{"compound": "Y₂Zr₃Al₃", "space_group": "Amm2", "method": "PBE", "mean atomic volume [Å3/atom]": 22.5}
{"compound": "ZrNb₂CN₂", "space_group": "P3m1", "method": "PET-OMAD-S (machine-learned potential)", "mean atomic volume [Å3/atom]": 11.1}
{"compound": "S", "space_group": "Pbam", "expt.": "S (Fddd): volume 25.52 Å³/atom (diffraction)", "method": "LDA", "mean atomic volume [Å3/atom]": 18.8}
{"compound": "BaZn₂As₂", "space_group": "Pnma", "system": "+1.5% strain applied along the [100] axis", "expt.": "unstrained BaZn2As2 (Pnma): volume 23.19 Å³/atom (diffraction)", "method": "PET-OMAD-S+D3(BJ) (machine-learned potential)", "mean atomic volume [Å3/atom]": 21.7}
{"compound": "Ba₃VO₅", "space_group": "I4/mcm", "method": "PBE", "mean atomic volume [Å3/atom]": 18.0}
{"compound": "C₃Si", "space_group": "P-4m2", "system": "+1% (001) biaxial strain", "method": "rSCAN", "mean atomic volume [Å3/atom]": 8.1}
{"compound": "Sr₂TiSnO₆", "space_group": "P4mm", "system": "+2.25% (001) biaxial strain", "method": "MACE-MPA-0 (machine-learned potential)", "mean atomic volume [Å3/atom]": 13.5}
{"compound": "α-WP₂", "system": "+0.5% (010) biaxial strain", "expt.": "unstrained WP2 (C2/m): volume 14.60 Å³/atom (diffraction)", "method": "SevenNet-0 (machine-learned potential)", "mean atomic volume [Å3/atom]": 14.9}
{"compound": "Hf₂ZrTiSi₄", "space_group": "Pm", "method": "r²SCAN", "mean atomic volume [Å3/atom]": 16.6}
{"compound": "BN", "space_group": "F-43m", "expt.": "volume 5.91 Å³/atom (diffraction)", "method": "PET-OMAD-S (machine-learned potential)", "mean atomic volume [Å3/atom]": 5.9}
{"compound": "PtPdGeSi", "space_group": "Pm", "method": "PBE", "mean atomic volume [Å3/atom]": 16.1}
{"compound": "InAlO₃", "space_group": "R-3c", "method": "SevenNet-0 (machine-learned potential)", "mean atomic volume [Å3/atom]": 10.3}